Calculations on RbFeB3O6 (P-1) with PBE+U yield a ΔHf of -2.58 eV/atom.
With PBE+D3, we obtain for In2SeS (P-6m2) ((0001)-plane biaxial strain: +0.8%) an average volume per atom of 28.9 Å^3/atom.
Calculations on Li2Sn2C3 (R3m) ((0001)-plane biaxial strain: +1.6%) with PET-OMAD-S (machine-learned potential) yield an average volume per atom of 14.2 Å^3/atom.
With r²SCANh, we obtain for SnGe3 (P63mc) (remark: doubtful: the step to a band edge, which was taken from another method's bands, may not hold here) a computed E_gap of 0.00 eV.
Calculations on PtTe2 (P-3m1) (+2% biaxial strain in the (10-10) plane) with PBE+D3(BJ) yield a lowest zone-centre optic mode frequency (negative when imaginary) of 95.80 cm⁻¹.
With PET-OMAD-S (machine-learned potential), we obtain for TiSiC2 (R3m) (remark: without LO-TO splitting) a highest optical phonon frequency at Γ of 884 cm⁻¹.
Calculations on Li4Cr5O12 (P-3) with PBE+U yield a cell parameter a of 5.044 Å and a lattice parameter c of 9.241 Å.
With GW (G₀W₀@PBE), we obtain for ZrTiO4 (I-4m2) a computed minimum direct band gap of 4.193 eV. Experimentally, ZrTiO4 (alloy, Pbcn) has a band gap of 3.65 eV (diffuse reflectance at room temperature).
With PET-OMat-S (machine-learned potential), we obtain for LiNbO3-type MnSnO3 a lowest zone-centre optic mode frequency (negative when imaginary) of 139.7 cm⁻¹.
Calculations on SrIn2SbP (P63mc) (+0.5% [0001] uniaxial strain) with DFT (PBE) yield a cell parameter a of 4.381 Å, a lattice parameter c of 18.71 Å, a ρ of 5.019 g/cm3, an average distance from each atom to its closest neighbor of 2.866 Å, a d_min(Sb–first shell) of 2.846 Å and a maximum distance from Sb to its first-shell neighbors of 2.846 Å.
Calculations on Ca2AlTaO6 (P4/mmm) with SevenNet-l3i5+D3(BJ) (machine-learned potential) yield a G_VRH of 101.9 GPa, a Hill-averaged Young's modulus of 257.6 GPa, a C11 of 396.2 GPa, a C12 of 99.36 GPa, a C13 of 101.5 GPa and a C33 of 263.6 GPa.
Calculations on Ga5AlN6 (P31m) ((0001)-plane biaxial strain: +1.5%, cell clamped out of plane) with GFN1-xTB (tight binding) yield a strain energy per atom of 4.216 meV atom⁻¹ and an average in-plane stress (tensile positive) of 3.337 GPa.
With PET-MAD-S 1.6+D3(BJ) (machine-learned potential), we obtain for ZrS2 (P-3m1) a ΔHf of -1.90 eV/atom. When it is measured, the formation enthalpy is -135.3 kcal/mol, or -1.956 eV/atom (298 K).
Calculations on CaBi2 (Cmcm) with DFT (PBEsol) (remark: doubtful) yield an average DOS within approximately ±0.2 eV of the Fermi level of 0.396 states/eV per atom.
Calculations on KMnSb (P4/nmm) with DFT (PBEsol) yield a G_VRH of 16.67 GPa, a Hill-averaged Young's modulus of 41.42 GPa, a largest on-site spin moment of 3.754 μB, a ν (Hill average) of 0.242 and a longitudinal wave velocity of the polycrystalline aggregate of 3.348 km/s. Experiment gives it an ordered moment of 4 μB (for Mn, 11 K, neutron powder diffraction).
Calculations on Sn2F3I (Cmcm) with DFT-LDA (remark: doubtful) yield a conduction-band effective mass of 0.57 m0.
Calculations on HfZr2O6 (C2) with DFT (PBE) yield a ΔHf of -3.24 eV/atom.
With DFT (PBEsol), we obtain for BaReSbBi (I4/mmm) a ρ of 9.655 g/cm3, an average distance from each atom to its closest neighbor of 2.996 Å, a cell parameter a of 4.267 Å, a lattice parameter c of 24.72 Å and an average distance from the Ba site to its 12 nearest neighbors of 3.659 Å.
With DFT (PBEsol), we obtain for rutile GeO2 (under an applied pressure of 3 GPa) a lowest zone-centre optic mode frequency (negative when imaginary) of 146.1 cm⁻¹, a mean clamped-ion dielectric constant of 4.343 and a zero-frequency electronic refractive index (directional average) of 2.084. As measured, GeO2 (P42/mnm) at ambient pressure has an electronic permittivity of 4.1 (in the basal plane). As measured, GeO2 (tetragonal, rutile, P42/mnm) at ambient pressure has a refractive index of 2.05.
Calculations on Sn8STe7 (Pmmm) ((100)-plane biaxial strain: -1%) with DFT (PBEsol) yield an average volume per atom of 29.5 Å^3/atom.
With DFT (PBE), we obtain for Sn4GeSi3 (Pmm2) an average volume per atom of 28.2 Å^3/atom.
With rev-vdW-DF2, we obtain for NbHf3Se2Te6 (P3m1) a ΔHf of -0.71 eV/atom.
With GW (G₀W₀@PBE), we obtain for Na2SrSnO4 (P-6m2) (+1.6% [0001] uniaxial strain) a computed E_gap of 1.93 eV.
Calculations on Ta2WMo2 (I4mm) ((001)-plane biaxial strain: +1.5%) with DFT (PBEsol) yield an average volume per atom of 16.5 Å^3/atom.
Calculations on ZrTa5C6 (P-3m1) ((0001)-plane biaxial strain: -3%) with PET-OMat-S (machine-learned potential) yield an average volume per atom of 11.1 Å^3/atom.
With HSE06@PBE, we obtain for Sn4AsF4Cl (Cm) ((010)-plane biaxial strain: +3%) a computed E_gap of 1.09 eV.
Calculations on YNbO4 (P21/c) with SevenNet-l3i5 (machine-learned potential) yield a G_VRH of 75.88 GPa, a Hill-averaged Young's modulus of 197.5 GPa, a ν (Hill average) of 0.302, a longitudinal wave velocity of the polycrystalline aggregate of 7.312 km/s, an isotropic aggregate VS of 3.897 km/s and a ΘD (elastic) of 542.8 K.
Calculations on TiNbCo6 (P-6m2) with r2SCAN meta-GGA (remark: doubtful) yield a ΔHf of -0.08 eV/atom.
Calculations on Ba2PCl (R-3m) (+4.5% [1-100] uniaxial strain) with DFT-LDA yield a strain energy per atom of 9.542 meV atom⁻¹ and a uniaxial stress (tension positive) of 2.173 GPa.
Calculations on SrFe2TiO6 (R32) with DFT (PBEsol) yield a total magnetic moment per atom of 0.60 μ_B/atom.
Calculations on Bi2RuAlO6 (C2/m) (under an applied pressure of 3 GPa) with r2SCAN meta-GGA yield an average volume per atom of 11.7 Å^3/atom.
With DFT (PBEsol), we obtain for InScN2 (P3m1) (+2% [1-100] uniaxial strain) a mean strain normal to the load axis of -0.805 %.